Calculated properties

1. orthorhombic FrRaCrF5 (Pmmm): r²SCAN+U+rVV10 formation energy from the elements -3.23 eV atom⁻¹
2. Na4CoH6 (Im-3m): r²SCAN density 1.80 g/cm³, formation energy with respect to competing phases 92 meV atom⁻¹, atomisation energy per atom 2.30 eV atom⁻¹, D(EF) 0.13 per eV per atom
3. CdClF (P213): r²SCAN cell volume per atom 17.9 Å3/atom
4. cubic CsK2YF6 (F-43m): r²SCAN formation energy from the elements -3.55 eV atom⁻¹
5. RbLiBeF4 (Pna21): DD-r²SCANH with spin-orbit coupling DD-r2SCANH minimum direct gap minus fundamental gap 0.00 eV
6. cubic Ru3Sn7 (Im-3m): r²SCAN formation energy from the elements -0.17 eV atom⁻¹
7. CsCuTe4 (P21/c): r²SCAN+rVV10 density 5.52 g/cm³, formation energy with respect to competing phases 8 meV atom⁻¹, atomisation energy per atom 2.89 eV atom⁻¹
8. cubic perovskite BaSiO3: r²SCAN bulk modulus K 205 GPa
9. SrMn4O8 (I4/m): PBE+U net magnetic moment μ 1.08 μB/atom
10. Ta9Ni2Os2C7 (I4/mmm): r²SCAN net magnetic moment μ 0.00 μB/atom
11. B2 YIr (Pm-3m), no spin: r²SCAN formation energy from the elements -0.86 eV atom⁻¹; vs expt.: YIr (Pm-3m): formation enthalpy = -132 kJ/mol, or -0.683 eV/atom (powder, direct synthesis calorimetry at 1473 K)
12. NbSn2 (P6222): r²SCAN density 8.83 g/cm³, formation energy with respect to competing phases 34 meV atom⁻¹, atomisation energy per atom 4.40 eV atom⁻¹, D(EF) 0.68 per eV per atom; vs expt.: NbSn2 (Fddd): density = 8.08 g/cm³
13. CsTlHfO3 (Ama2): r²SCAN net magnetic moment μ 0.00 μB/atom
14. orthorhombic RbFeO2 (Ima2): r²SCAN+U+rVV10 cell volume per atom 16.7 Å3/atom; vs expt.: RbFeO2 (Pbca): volume = 16.86 Å³/atom (298 K, diffraction)
15. tetragonal MgZn2MnTe4 (I-42m): r²SCAN+rVV10 formation energy from the elements -0.64 eV atom⁻¹
16. tetragonal NaMnP (P4/nmm): r²SCAN theoretical electronic band gap 1.07 eV
17. hexagonal ThMnCo4 (P6_3mc): r²SCAN density 9.82 g/cm³, atomisation energy per atom 4.73 eV atom⁻¹, D(EF) 0.70 per eV per atom
18. rhombohedral As2Se2S (R-3m): derived from diffusion Monte Carlo on cohesion (with LDA's fixed nodes, against r²SCAN+rVV10) DMC lowering of the cohesive energy 0.29 eV atom⁻¹
19. RbSn (P42/nnm): r²SCAN density 3.06 g/cm³, formation energy with respect to competing phases 189 meV atom⁻¹, atomisation energy per atom 2.19 eV atom⁻¹
20. LaPtIn2 (Cmcm): GGA-PBE bulk modulus K 78 GPa
21. monoclinic Li2Mo3N2S4 (Cm): HSE theoretical electronic band gap 1.40 eV
22. hexagonal SrTi(BO3)2 (P6_3/m): HSE theoretical electronic band gap 4.82 eV
23. BaMgS2 (R-3m): r²SCAN+rVV10 cell volume per atom 24.3 Å3/atom
24. Fe3Cr4Nb3O20 (Cmmm): r²SCAN+U formation energy from the elements -2.25 eV atom⁻¹
25. cubic NiCr2O4 (Fd-3m): GGA-PBE net magnetic moment μ 0.57 μB/atom; vs expt.: saturation moment per atom = 0.0457 μB (spinel)
26. triclinic Bi2OCl3F (P-1): r²SCAN net magnetic moment μ 0.00 μB/atom
27. tetragonal YbOBr (P4/nmm): GGA-PBE cell volume per atom 22.6 Å3/atom; vs expt.: volume = 19.84 Å³/atom (diffraction)
28. hexagonal Li2Sc5Ag (P-6m2): GGA-PBE density 3.18 g/cm³, formation energy with respect to competing phases 100 meV atom⁻¹, atomisation energy per atom 3.27 eV atom⁻¹, D(EF) 1.14 per eV per atom
29. hexagonal LiTaO2 (P6_3/mmc): HSE theoretical electronic band gap 2.71 eV
30. tetragonal SiHS (I4_1): r²SCAN formation energy from the elements -0.36 eV atom⁻¹
31. rhombohedral PbPtBr6 (R-3): HSE theoretical direct band gap 2.32 eV
32. orthorhombic Ta3I7 (Cmce): rev-vdW-DF2 theoretical electronic band gap 0.81 eV